Calculated properties

Calculations on ZrNb2O6 in P4_2/mnm with HSE yield a formation energy per atom of -2.88 eV/atom.

Calculations on Er2Ga3N5 in Pmn2_1 (no spin) with r²SCAN (remark: 4f levels left out) yield a calculated electronic band gap of 0.88 eV.

With r²SCAN, we obtain for GdNbSiN4 in Pna2_1 a density ρ of 5.98 g/cc, a decomposition energy ΔEd (compound minus competing phases) of 90 meV/atom and an E_coh per atom of 6.24 eV/atom.

With r²SCAN, we obtain for MgBe2H6 (100) in C2/c a surface energy γ of 0.20 J/m2.

With r2SCAN+rVV10, we obtain for Y2TaTe5 in Pnma a formation energy per atom of -1.08 eV/atom.

Calculations on Lu2CuFeO5 in R3m with r2SCAN+U yield a net magnetization of 0.00 μ_B/atom.

With r²SCAN, we obtain for V11As12 in R-3 a density ρ of 6.31 g/cc, a decomposition energy ΔEd (compound minus competing phases) of 43 meV/atom, an E_coh per atom of 4.32 eV/atom and an electronic density of states at the Fermi level N(EF) of 0.46 per eV per atom.

With r²SCAN, we obtain for Ba6ScTaTc4O18 in P6_3mc a net magnetization of 0.00 μ_B/atom.

Calculations on BaSi(PO4)2 in C2/m with r2SCAN+rVV10 yield a bulk modulus K of 92 GPa.

With r²SCAN, we obtain for Bi2ZnO6 (201) in P4_2/mnm an E_vac − EF of 5.65 eV.

With r2SCAN+rVV10, we obtain for CrGeTe3 in R-3 a highest magnetic moment on any atom of 3.20 μ_B, a magnetization of 0.25 T and a ferromagnetic stabilization energy relative to the lowest competing magnetic order of 2 meV per magnetic atom. Experiment gives CrGeTe3 (R-3) an ordered moment of 3 μB (layered van der Waals crystal, ferromagnetic, single crystal, for Cr, 10 K, magnetization) and a saturation moment per atom of 0.6 μB (layered van der Waals honeycomb, single crystal, 2 K, isothermal magnetization).

Calculations on Ag2CdSnTe4 in P-42m with r²SCAN yield a G-modulus of 13 GPa and a modulus of elasticity of 35 GPa.